Computed values

| compound | space group | case | method | result | experiment |
|---|---|---|---|---|---|
| Na<sub>4</sub>AlTiGe<sub>2</sub>O<sub>12</sub>P | Cc, No. 9 | - | DFT (r2SCAN) | mass per unit volume 3.54 g cm⁻³; ΔE vs. competing phases 47 meV atom⁻¹; E<sub>coh</sub> 5.17 eV per atom | - |
| Co<sub>2</sub>Y<sub>5</sub>Te<sub>2</sub> | Cmcm, No. 63 | - | DFT (r2SCAN) | lowest antisite pair formation energy 2.37 eV | - |
| Al<sub>4</sub>In<sub>4</sub>Cu<sub>8</sub>Te<sub>15</sub>I | P1, No. 1 | - | HSEsol | calculated band gap 0.0 eV | - |
| Mg3InV16O36 | P1 | - | hybrid DFT (HSE06) | volume 12 Å³/atom | - |
| α-quartz-type GaAsO4 | P3121 | - | DFT (r2SCAN) | formation energy from the elements -1.6 eV per atom | formation enthalpy = -240.6 kcal/mol (298 K) |
| CoLa<sub>2</sub>BaO<sub>5</sub> | P4/mbm, No. 127 | - | DFT (r2SCAN) | volume 15 Å³/atom | - |
| ordered Mg<sub>0.5</sub>Hg<sub>0.5</sub>Te<sub>0.5</sub>Se<sub>0.5</sub> | R3m, No. 160 | - | hybrid DFT (HSE06) | calculated band gap 1.0 eV | - |
| VCrS<sub>3</sub> | P2<sub>1</sub>/m, No. 11 | - | DFT (r2SCAN) | calculated minimum direct band gap 0.45 eV | - |
| Ga<sub>5</sub>Zn<sub>3</sub>La<sub>2</sub>(110) | P-4m2, No. 115 | - | DFT (r2SCAN) | E<sub>surf</sub> 1.2 J m-2 | - |
| HfGeO4 | I41/a | - | r²SCAN+rVV10 | elongation of the equilibrium morphology 1; flatness of the crystal's equilibrium form 1.25; Wulff area fraction of the main facet family 21 %; average surface energy of the equilibrium crystal shape 1.792 J m-2; energy of formation of a 5 nm nanocrystal -2.759 eV per atom; Wulff shape sphericity Ψ 0.95 | - |
| La2P4O13 | C2221 | - | an estimate of Ce³⁺'s light (PBEsol ΔSCF and a learned potential's force constants, scaled to measurement) | estimated Ce³⁺ 5d→4f emission energy 4.06 eV | - |
| TmCo2Ge2 | I4/mmm | (104) surface | DFT (r2SCAN) | E<sub>surf</sub> 1.4 J m-2 | - |